Ag3O in P-31m by r2SCAN => DOS near E$_F$ (about ±0.4 eV) 0.170 states/eV per atom
rock-salt ZnSe, under biaxial strain of +1% in the (001) plane by mBEEF => cell volume per atom 19.3 Å³/atom [expt.: unstrained ZnSe (F-43m): volume = 22.55 Å³/atom (diffraction)]
Zn$_5$Cd$_2$Te$_7$ in R3m, No. 160 by Stillinger-Weber (force field) => cell volume per atom 29.9 Å³/atom
Ga$_2$Ni$_3$Mn in P$\bar{3}$m1, No. 164 by PBEsol+SOC => DOS near E$_F$ (about ±0.2 eV) 0.606 states/eV per atom, highest spin moment of any atom 3.336 Bohr magnetons, largest absolute orbital contribution to an atom's magnetic moment 0.015 Bohr magnetons
In$_3$ZnAsS$_4$ in P1, No. 1 by PBEsol => m$_e$* 0.14 mₑ
ZnBiInS4 in Imma by PBEsol (remark: doubtful) => harmonic average of the effective mass of holes over crystal directions 0.765 mₑ
Cs2Na3LiAsP in Pm by r2SCANh => cell volume per atom 31.2 Å³/atom
Sn$_3$SeS$_5$ in R3, No. 146 by r2SCAN-L => calculated E$_{gap}$ 1.48 eV